Calculated properties

| Crystal | Space group | System | Functional | Remark | Result | measured |
|---|---|---|---|---|---|---|
| TlBiS | C2/m | - | r2SCAN+rVV10 | - | density of states within about 0.2 eV of the Fermi level 0.350 states/eV per atom | - |
| NaAg2TlSe2 | P-3m1 | - | r²SCAN | doubtful: the gap is so narrow that the bands may be inverted | hole mass (harmonic mean over directions) 0.613 m_e | - |
| CaHfN2 | P4/nmm | - | MS2 | - | hole mass (harmonic mean over directions) 0.613 m_e | - |
| FeCoB2 | Imma | - | MACE-MPA-0 (machine-learned potential) | without LO-TO splitting | highest zone-center phonon 792 cm⁻¹ | - |
| Ba2Au6MgTl5 | Pm | - | PET-MAD-S 1.6 (machine-learned potential) | without LO-TO splitting | highest zone-center phonon 213 cm⁻¹ | - |
| Ga2Al2BAs5 | P1 | P1 configuration, 63% heteroatomic pairs | HSE | - | volume 21 Å³ per atom | - |
| LaCoSn4 | Cmcm | - | r²SCAN | - | density of states within about 0.4 eV of the Fermi level 0.578 states/eV per atom | - |
| PbCN2 | P63/mmc | - | HSEsol | - | calculated band gap 1.2 eV | - |
| AsCl5 | C2/m | pressurized to 2 GPa | r2SCAN+D3(BJ) | - | volume 24 Å³ per atom | - |
| TiGe2 | I4/mmm | - | PET-OMat-S (machine-learned potential) | - | volume 16 Å³ per atom | TiGe2 (Fddd): volume = 15.97 Å³/atom (diffraction) |
| V5MnCo4 | P4/mmm | - | GGA-PBEsol | without LO-TO splitting | highest zone-center phonon 322 cm⁻¹ | - |
| Ga2AlPTe3 | Cm | lattice parameters set to Ga2AlPSe3 values | DFT-LDA | - | density of states within about 0.2 eV of the Fermi level 0.081 states/eV per atom | - |
| Hf3Ta4TiSi4 | Amm2 | (001) biaxial strain, ε = -2% | r²SCAN | - | longest distance from Ta to its first shell of neighbours 3.373 Å; strain normal to the (001) plane 1.175 % | - |
| Pt8Cu | I4/mmm | - | r²SCAN | - | formation energy -0.1 eV per atom | - |
| MgPbP2 | I-42d | under uniaxial strain of +1.6% in the [001] direction | GAM | - | onset of strong absorption (10 per μm) 1.419 eV; reflectance at 589 nm 34.89 %; refractive index at 589 nm 3.166; extinction coefficient at 589 nm 1.447; refractive index at 193 nm 1.557; extinction coefficient at 193 nm 2.168 | - |
| HgMoF6 | R-3 | - | GGA-PBEsol | - | density 4.318 g/cm³; mean distance to the nearest neighbour 2.022 Å; lattice constant a 5.720 Å; lattice constant c 16.72 Å; mean distance from the Hg site to its 6 nearest neighbours 3.316 Å | - |
| CsTl2NbS4 | I-42m | - | HSE | - | calculated smallest direct gap 3.438 eV | - |
| PbSnSe2 | P21/m | - | rev-vdW-DF2 | - | volume 28 Å³ per atom | - |
| KRuO3 | Pm-3m | - | SG4 | - | calculated band gap 0.0 eV | - |
| PbSi6C3Ge4 | R3m | - | SCAN | doubtful: it includes the strain energy of another functional's geometry | formation energy 0.4 eV per atom | - |
| In4AlP3As2 | Imm2 | - | r²SCAN | - | volume 26 Å³ per atom | - |
| Ag2Co8Ni | C2/m | - | HSE | - | calculated band gap 0.0 eV | - |
| Fe4Co3PdB4 | Amm2 | - | r²SCAN | - | density of states within about 0.4 eV of the Fermi level 0.507 states/eV per atom; spin polarisation near the Fermi level -51.45 %; largest spin moment on one atom 2.600 μB | - |
| CsCl-type LaIn | Pm-3m | - | HSEsol | - | calculated band gap 0.0 eV | - |